Simulation summary

C40 chromium disilicide, at 15 GPa; PBEsol; V/N: 10.9 Å³/atom; vs measured: CrSi2 (P6422) at ambient pressure: volume 12.02 Å³/atom (diffraction)
tetragonal Al3PAs2 (No. 119), +0.8% equibiaxial strain in (110); HSE06; calculated direct gap E_g,dir: 2.522 eV; energy difference ΔE with respect to the unstrained lattice: 1.081 meV atom⁻¹; avg. in-plane stress (+ = tension): 0.989 GPa
CdTiTa (P4/nmm); HSE12s; calculated band-gap energy: 0.00 eV
orthorhombic YInSe2 (No. 38); SevenNet-0 (machine-learned potential); V/N: 25.3 Å³/atom
tetragonal ScPtNiIn (No. 119); r2SCAN; N(E) within ~0.4 eV of E_F: 0.558 states/eV per atom; highest phonon frequency at q = 0 for the cell used in the calculation: 251.3 1/cm
Ga2Al3P3As2 (R3m); r2SCAN; a-axis lattice constant: 3.925 Å; length of lattice vector c: 48.07 Å; crystal density: 3.598 g/cc; mean nearest-neighbour (NN) spacing: 2.388 Å
AuAg (Pmma); PBEsol; V/N: 16.8 Å³/atom
LiZnN (F-43m); PBEsol; a-axis lattice constant: 4.859 Å; crystal density: 4.997 g/cc; mean nearest-neighbour (NN) spacing: 2.104 Å; shortest Zn–X distance (X in the first shell): 2.104 Å; longest Zn bond length in the first coordination shell: 2.104 Å; vs measured: a = 4.877 Å (C1_b, ordered), density 4.61 g/cm³ (antifluorite type)